DFT results

With MACE-MPA-0 (machine-learned potential), we obtain for HfSi2 (space group P6222) a volume of 16.0 Å3/atom. In experiments on HfSi2 (Cmcm), the volume is 16.23 Å³/atom (diffraction).